First-principles data

Q: What does r2SCAN give for Al1 F1 O4 Sr3 (space group I4/mcm)?
A: The εs is 17.1.

Task: estimate the PBEsol result for Zn3AsBr2Cl (space group Pm) (remark: doubtful).
Answer: εs 8.7

Q: What does r2SCAN+D3(BJ)-ATM give for As1 Lu1 O8 V1 Y1 (space group I-4m2)?
A: The εs is 10.3.

Q: What does PBEsol give for YScF6 (space group Fm-3m)?
A: The εs is 7.1.

Task: estimate the r2SCAN result for Bi1 Cs1 F6 Rb2 (space group R3) (biaxially strained by -1% in the (0001) plane).
Answer: εs 6.2

Task: estimate the r2SCAN result for Au1 Li1 O4 Sr2 (space group P4/mmm).
Answer: εs 12.9

Q: What does r2SCAN give for Bi2 Na1 O6 Ta1 (space group R3) (biaxially strained by +3% in the (10-10) plane)?
A: The εs is 24.9.

Task: estimate the PBEsol result for Mo4SnPb3O16 (space group R3).
Answer: εs 18.0

Task: estimate the r2SCAN result for Al2 Li1 Na1 Se4 (space group I-4).
Answer: εs 7.1

Task: estimate the PBEsol result for HP-Bi2O3 (space group P31c) (+1.6% biaxial strain in the (10-10) plane, other dimensions held).
Answer: εs 42.7
Experimentally, unstrained Bi2O3 (P21/c) has a static permittivity of 18.2 (298 K, at 2 MHz).

Q: What does r2SCAN give for Ba1 Cu2 Ge1 S4 (space group P3121) (under biaxial strain of +1.6% in the (0001) plane, other dimensions fixed)?
A: The εs is 10.8.

Q: What does PBEsol give for Al2 B3 N5 (space group I-4m2)?
A: The εs is 9.4.

Q: What does r2SCAN give for Be4Se3S (space group Amm2)?
A: The εs is 7.3.

Q: What does r2SCAN+D3(BJ)-ATM give for Ge1 Hf1 O4 (space group I41/amd)?
A: The εs is 13.5.

Q: What does PBEsol give for KInC2O6 (space group R-3)?
A: The εs is 7.3.

Q: What does PBEsol give for O1 Sr1 Te1 Zn1 (space group P63mc) (biaxially strained by +0.75% in the (10-10) plane)?
A: The εs is 11.9.

Task: estimate the r2SCAN result for Al1 N1 (space group F-43m) ([110] axis strained uniaxially by -1%).
Answer: εs 8.0
In the lab, Al1 N1 (F-43m) shows a static permittivity of 8.07 (film, from the ellipsometric dielectric function).

Task: estimate the PBEsol result for LiScTe2 (space group R-3m) (remark: doubtful).
Answer: εs 24.6

Task: estimate the PBEsol result for Mg2ZnS2Te (space group Cmc21).
Answer: εs 8.4

Q: What does r2SCAN give for MgCd2ZnS4 (space group P-42m)?
A: The εs is 8.2.

Task: estimate the r2SCAN result for Ca1 Cs2 Se2 (space group Ibam).
Answer: εs 8.6

Q: What does r2SCAN+D3(BJ)-ATM give for Al1 Ca3 F1 O4 (space group I4/mcm)?
A: The εs is 23.9.

Q: What does PBEsol give for Mg1 O6 S2 Zn7 (space group P3m1) (remark: doubtful)?
A: The εs is 10.0.

Task: estimate the r2SCAN result for Cd1 Li1 O2 Rb1 (space group C2/m).
Answer: εs 8.9

Q: What does r2SCAN+D4 give for Zn2Al3GaO8 (space group R-3m)?
A: The εs is 9.0.

Q: What does r2SCAN give for B2 S6 Si1 Sr1 (space group P1)?
A: The εs is 11.5.

Q: What does r2SCAN give for F6 Ge1 Li1 Rb1 (space group P312)?
A: The εs is 4.8.

Task: estimate the PBEsol result for NaCd2AlS4 (space group I-42m).
Answer: εs 8.3

Task: estimate the PBEsol result for C1 N4 Rb4 Si1 (space group C2/m) (using the K4SiCN4 cell parameters).
Answer: εs 7.3

Task: estimate the r2SCAN result for Mg1 S1 Se1 Zn1 (space group R3m) (biaxially strained by +1.5% in the (10-10) plane).
Answer: εs 8.1

Q: What does PBEsol give for LiZrRhGe (space group F-43m)?
A: The εs is 28.3.

Task: estimate the r2SCAN result for Cd1 Mg2 O3 (space group Immm).
Answer: εs 18.3